Computed values

MnP-type NiSi in Pnma, (001) surface, 5.6 Å film
functional: PBE
density of states within about 0.2 eV of the Fermi level: 0.638 states/eV per atom

Hf3CN2 in #164, (10-10)-oriented surface, film 8.4 angstroms in thickness
functional: PET-OMAD-S (machine-learned potential)
surface energy: 3.02 J/m²

Hf4CN in #65
functional: LDA
density of states within about 0.2 eV of the Fermi level: 0.495 states/eV per atom

LiNiP, (100) film, about 8 Å thick (on the ordered crystal's own axes), with Cd for the outermost Li
functional: PBE
mean distance to the nearest neighbour: 2.352 Å
height between the outermost atoms: 6.238 Å
distance from a replaced site to the nearest atom of the rest of the film: 2.654 Å

In3TeSeS in Cm, sheet, 1 layer
functional: PET-MAD-S 1.6+D3(BJ) (machine-learned potential)
energy of formation: -0.55 eV per atom

SnZrSSe3 in #8, tantalum on the zirconium site (site 2 of 2), on 1 of 6 sublattice sites
functional: PBE
remark: doubtful: it includes the strain energy of another functional's geometry
substitution energy: 1.98 eV

Na4IrO4 in I4/m, (001) surface, 7.0 Å film
functional: PBEsol
mean distance to the nearest neighbour: 2.077 Å
distance between the film's outermost nuclei: 4.740 Å
shortest distance between two atoms: 1.913 Å

Cd5S3SeTe in #160, (11-20)-oriented surface, film 4.2 angstroms in thickness
functional: PBE+D3(BJ)
ionization potential: 5.67 eV

Al, (111)-oriented surface, film 20.9 angstroms in thickness
functional: MS2
theoretical band gap: 0.00 eV
lab value: bulk Al (Fm-3m): band gap 0 eV (a metal, no gap)

In4AlP5 in Cm, Pb substituting for In (site 2 of 4), 1 in 12
functional: HSE06
theoretical widest gap near the Fermi level: 0.863 eV
theoretical gap between filled and empty levels: 0.000 eV
lab value: Al0.2In0.8P (P63mc): band gap 1.8 eV (nanostructure, 300 K, broad cathodoluminescence peak assigned to the shell)

NiPd2Pt in #160
functional: MACE-MPA-0 (machine-learned potential)
volume: 14.5 Å³ per atom

AlGaN2 in #8, boron on the gallium site (site 3 of 3), on 1 of 9 sublattice sites
functional: HSE06@PBE
theoretical widest gap near the Fermi level: 4.266 eV
theoretical gap between filled and empty levels: 4.266 eV